Calculations on CuAu-ordered InAlAs2 (space group P-4m2) with HSE06 yield a calculated least direct gap of 1.46 eV, a density of 4.75 g/cm³ and an energy above competing phases of 14 meV/atom.
With r2SCAN+rVV10, we obtain for TiNiSi-type MnNiSi a density of 6.62 g/cm³, an energy above competing phases of -71 meV/atom, a cohesive energy of 4.94 eV/atom and a states at Fermi level of 0.22 per eV per atom.
Calculations on Cs2MnO3 (space group C2) with r2SCAN+U (remark: the magnetic order is undecided) yield a magnetic moment of 0.5 μB per atom.
With HSE06, we obtain for Tl2AgTaTe4 (space group I-42m) a calculated band gap of 1.1 eV.
Calculations on Ba2VSeS4 (space group P-1) with r2SCAN+rVV10 yield a density of 4.08 g/cm³, an energy above competing phases of 39 meV/atom and a cohesive energy of 4.71 eV/atom.
Calculations on Ba3TiO5 (space group I4/mcm) with r²SCAN yield a density of 5.64 g/cm³, an energy above competing phases of -7 meV/atom and a cohesive energy of 5.95 eV/atom.
Calculations on TeClF5 (space group P2_1) with r2SCAN+D4 yield a lattice energy of 42.9 kJ/mol.
With r2SCAN+rVV10, we obtain for Ba2Sn (space group Fm-3m) a magnetic moment of 0.0 μB per atom.
Calculations on FeBe3 (space group Pm-3m) with r²SCAN yield a density of 4.03 g/cm³, an energy above competing phases of 12 meV/atom, a cohesive energy of 4.18 eV/atom and a states at Fermi level of 0.19 per eV per atom.
Calculations on RbBe2F5 (space group R3) with r²SCAN yield a magnetic moment of 0.0 μB per atom.
Calculations on OsSb2Te (space group C2) with r2SCAN+rVV10 yield a volume of 25 Å³ per atom.
With r2SCAN+rVV10, we obtain for LiBi3O4I2 (space group Amm2) a formation energy of -1.4 eV per atom.
With HSE06, we obtain for CsSnI2Br (space group Pnma) a calculated least direct gap of 1.06 eV. When CsSnI2Br (alloy, Pm-3m) is measured, the band gap is 1.37 eV (film, optical absorption onset).
With r²SCAN, we obtain for Hg2RhTaO6 (space group R-3) a density of 10.88 g/cm³, an energy above competing phases of 100 meV/atom and a cohesive energy of 4.55 eV/atom.
Calculations on Cs2FeO4 (space group Pnma) with r2SCAN+U (remark: the magnetic order is undecided) yield a largest atomic moment of 1.43 μB, a magnetisation of 0.00 T and a lead of parallel spins over the best other order of 0.0 meV per magnetic atom.
With PBE, we obtain for Tb2PdAl3 (space group Pmna) a volume of 20 Å³ per atom.
With r2SCAN+rVV10, we obtain for (C3H10N)(BF4) (space group P21/m) a density of 1.56 g/cm³, an energy above competing phases of 76 meV/atom and a cohesive energy of 4.25 eV/atom.
Calculations on NiIrZnAl (space group R3m) with r²SCAN yield a density of 11.26 g/cm³, an energy above competing phases of 69 meV/atom, a cohesive energy of 4.79 eV/atom and a states at Fermi level of 0.38 per eV per atom.
With PBE, we obtain for O3-NaTiO2 (space group R-3m) a largest atomic moment of 0.17 μB, a magnetisation of 0.00 T, a size of the spin polarisation at Fermi level of 0.0 % and a lead of parallel spins over the best other order of -1 meV per magnetic atom.
Calculations on chalcopyrite CuAlS2 with r²SCAN yield a shear modulus of 38 GPa and a Young's modulus of 100 GPa.
Calculations on Cu2MgS2 (space group C2) with r²SCAN yield a volume of 19 Å³ per atom.
With r²SCAN, we obtain for GeO2 (space group I-4) a formation energy of -1.7 eV per atom. In the lab, GeO2 (phase not stated) shows a formation enthalpy of -580 kJ/mol (298 K).
Calculations on RbNiFeF6 (space group Imma) with r²SCAN yield a largest atomic moment of 3.99 μB, a magnetisation of 0.26 T and a lead of parallel spins over the best other order of -60 meV per magnetic atom.
Calculations on Ti2SeS5 (space group Pm) with HSE06 yield a calculated least direct gap of 1.09 eV, a density of 3.36 g/cm³ and an energy above competing phases of 28 meV/atom.
With r2SCAN+U, we obtain for Suzuki-type Li6VCl8 a volume of 18 Å³ per atom. In experiments on it, the volume is 18.18 Å³/atom (diffraction).
Calculations on CaHBO3 (space group P2_1) with HSE06 yield a calculated least direct gap of 6.37 eV, a density of 2.54 g/cm³ and an energy above competing phases of 9 meV/atom.
Calculations on PrSeS (space group P2_1/c) with the Hubbard-I limit (on PBEsol, with multiplets scaled to measurement) yield a f ion's valence in the Hubbard-I limit of 3 and an energy to bring an electron from the filled bands into the f shell, in the Hubbard-I limit of 3.5 eV.
With r²SCAN, we obtain for ScAuCd (space group P-62m) a density of 9.77 g/cm³, an energy above competing phases of -11 meV/atom, a cohesive energy of 3.44 eV/atom and a states at Fermi level of 0.82 per eV per atom.
Calculations on MgCoB2O5 (space group P-1) (double counting: following, kelvin: 600) with PBEsol+DMFT at 600 K yield a magnetic ions' share of the states at the poorer edge of the gap by DMFT, taken as 0 if there is no gap or a wide band sets it of 77 % and a mean lasting moment of the Co atoms by DMFT of 2.9 μB.
Calculations on antiperovskite Eu3PbO with r²SCAN yield a formation energy of -1.7 eV per atom.
With r2SCAN+rVV10, we obtain for Ra2NdBiO6 (space group C2/m) an energy to give off O2 of 4.52 eV per molecule and a mass that the first step gives off as O2 of 1.8 %.
Calculations on Ti8CoNi9Sn8 (space group P-42m) with r²SCAN yield a magnetic moment of 0.0 μB per atom.